1. PdCuZn [I4mm]: DFT-PBEsol atomic volume 13.0 Å^3/atom
2. GaInLi2O4 [I-4]: hybrid DFT (HSE06) atomic volume 11.8 Å^3/atom
3. AlIn3P3As [Amm2]: DFT (r2SCAN) atomic volume 25.0 Å^3/atom
4. Zn2PdLaCa [Imm2], -1.2% (100) biaxial strain: hybrid DFT (HSE06) atomic volume 22.7 Å^3/atom
5. BaZnOS (barium zinc oxysulfide) [P6_3mc]: DFT-PBEsol atomic volume 20.8 Å^3/atom [measured: BaZnOS (Cmcm): volume = 19.47 Å³/atom (240 K, diffraction)]
6. BaMgBiH [P3m1]: r2SCAN-L atomic volume 26.6 Å^3/atom
7. niobium gallium carbide MAX phase [P6_3/mmc], +1.6% (10-10) biaxial strain: DFT (r2SCAN) atomic volume 14.7 Å^3/atom
8. rock-salt magnesium selenide [Fm-3m]: SCAN+rVV10 atomic volume 20.2 Å^3/atom
9. CsRbLi4BiSb [Pmm2]: DFT (LDA) atomic volume 29.1 Å^3/atom
10. Pd2Si (dipalladium silicide) [Fm-3m]: MS1 atomic volume 15.1 Å^3/atom [measured: Pd2Si (P-62m): volume = 13.94 Å³/atom (diffraction)]
11. SnZn2SiN4 [I-4], +1% (001) biaxial strain: DFT (LDA) atomic volume 11.5 Å^3/atom
12. Pd2NbTi3 [P4/mmm]: HSEsol atomic volume 15.7 Å^3/atom
13. In5N4P [R3m]: GFN1-xTB (tight binding) atomic volume 19.1 Å^3/atom
14. tetragonal zirconium(IV) oxide, uniaxially strained by +1% along [100]: DFT (r2SCAN) atomic volume 11.3 Å^3/atom [measured: unstrained ZrO2 (P42/nmc): volume = 11.16 Å³/atom (diffraction)]
15. HfGeO4 (hafnium germanate) [Pmn2_1]: DFT (r2SCAN) atomic volume 10.6 Å^3/atom [measured: HfGeO4 (I41/a): volume = 10.34 Å³/atom (diffraction)]
16. GaB3As3P [P3m1]: DFT (r2SCAN) atomic volume 15.2 Å^3/atom
17. WMo2 [P-1]: HISS atomic volume 15.5 Å^3/atom
18. CdPtSc [I4mm]: DFT-PBEsol atomic volume 18.0 Å^3/atom
19. cubic perovskite BaSiO3 [Pm-3m]: DFT (LDA) atomic volume 10.5 Å^3/atom
20. Co3NbSi4 [R3]: GFN1-xTB (tight binding) atomic volume 12.8 Å^3/atom
21. NiAs-type nickel monotelluride [P6_3/mmc]: DFT (LDA) atomic volume 17.1 Å^3/atom [measured: volume = 18.45 Å³/atom (diffraction)]
22. Al4GaAs4Sb [I-4m2]: DFT (r2SCAN) atomic volume 24.1 Å^3/atom
23. CaCsP [P4/nmm], +1% (001) biaxial strain: PET-OMat-S (machine-learned potential) atomic volume 35.9 Å^3/atom
24. Ta2CrFe [P4/mmm]: hybrid DFT (HSE06) (remark: doubtful) atomic volume 15.0 Å^3/atom
25. BiFeLa3 [R3m], -1% (0001) biaxial strain: DFT (LDA) atomic volume 26.8 Å^3/atom
26. NaMnCl3 [R-3]: DFT (r2SCAN) atomic volume 23.2 Å^3/atom [measured: volume = 23.36 Å³/atom (diffraction)]
27. ZnCdSSe [P3m1], -2.4% (0001) biaxial strain: PET-MAD-S 1.6 (machine-learned potential) atomic volume 23.3 Å^3/atom
28. Y3LiAl3Ge2 [P-62m]: r2SCAN+SOC atomic volume 20.0 Å^3/atom
29. Ru2MoNb3 [Cmmm], +1.5% (001) biaxial strain: DFT (r2SCAN) atomic volume 16.3 Å^3/atom
30. Hg2Cd2MgTe5 [R3m], -1% (0001) biaxial strain: DFT (r2SCAN) atomic volume 34.6 Å^3/atom
31. zinc-blende gallium monoarsenide, uniaxially strained by +1.5% along [001]: PET-OMat-S (machine-learned potential) atomic volume 24.0 Å^3/atom [measured: unstrained GaAs (F-43m): volume = 22.59 Å³/atom (diffraction)]
32. HfS2 (hafnium(IV) sulfide) [R-3m], uniaxially strained by +1% along [0001]: r2SCAN+D3(BJ) atomic volume 22.9 Å^3/atom